Simulation summary

| Compound | Space group | Theory | Remark | Result | experiment |
|---|---|---|---|---|---|
| AgRh2Ba6 | P-31m, no. 162 | DFT (r2SCAN) | the magnetic order is undecided | maximum magnetic moment on an individual atom 0.01 μB; μ_0M 0.01 T; absolute DOS spin polarization at E_F 30 % | - |
| GdCa3Te4 | R-3m, no. 166 | DFT (r2SCAN) | - | maximum magnetic moment on an individual atom 7.15 μB; μ_0M 0.00 T; absolute DOS spin polarization at E_F 0.00 %; min(E_non-FM) − E_FM -11 meV per magnetic atom | - |
| Ba2EuNbO6 | C2/m | DFT (r2SCAN) | - | maximum magnetic moment on an individual atom 5.92 μB; μ_0M 0.45 T; min(E_non-FM) − E_FM 2 meV per magnetic atom | - |
| TaTmGe | P4/nmm, no. 129 | DFT (r2SCAN) | 4f moments left out | maximum magnetic moment on an individual atom 0.18 μB; μ_0M 0.12 T; absolute DOS spin polarization at E_F 31 % | - |
| FeMn3Sc2 | Cmcm, no. 63 | DFT (r2SCAN) | the magnetic order is undecided | maximum magnetic moment on an individual atom 3.37 μB; μ_0M 0.42 T; absolute DOS spin polarization at E_F 1 %; min(E_non-FM) − E_FM -130 meV per magnetic atom | - |
| CrScBr6 | P-31c, no. 163 | r2SCAN+U+rVV10 | the magnetic order is undecided | maximum magnetic moment on an individual atom 2.91 μB; μ_0M 0.00 T; min(E_non-FM) − E_FM 0.0 meV per magnetic atom | - |
| Pb3La5C | P6_3/mcm, no. 193 | DFT (r2SCAN) | the magnetic order is undecided | maximum magnetic moment on an individual atom 0.13 μB; μ_0M 0.05 T; absolute DOS spin polarization at E_F 45 % | - |
| Ni5ZrO10B2 | Pmc2_1, no. 26 | r2SCAN+U | the magnetic order is undecided | maximum magnetic moment on an individual atom 1.67 μB; μ_0M 0.13 T; min(E_non-FM) − E_FM -18 meV per magnetic atom | - |
| 6H-perovskite Ru2MgBa3O9 | - | DFT (r2SCAN) | - | maximum magnetic moment on an individual atom 1.40 μB; μ_0M 0.00 T | - |
| CuPd2Cr | P4/mmm, no. 123 | DFT (r2SCAN) | - | maximum magnetic moment on an individual atom 3.45 μB; μ_0M 0.00 T; absolute DOS spin polarization at E_F 0.00 %; min(E_non-FM) − E_FM -48 meV per magnetic atom | - |
| Cr23C6-type Fe23C6 | - | DFT (r2SCAN) | - | maximum magnetic moment on an individual atom 3.11 μB; μ_0M 2.27 T; absolute DOS spin polarization at E_F 45 %; min(E_non-FM) − E_FM 40 meV per magnetic atom | - |
| MnTbSi | P4/nmm, no. 129 | DFT (r2SCAN) | 4f moments left out | maximum magnetic moment on an individual atom 3.60 μB; μ_0M 0.00 T; absolute DOS spin polarization at E_F 0.00 %; min(E_non-FM) − E_FM -177 meV per magnetic atom | ordered moment 8.45 μB (for Tb, 2 K, neutron powder diffraction) |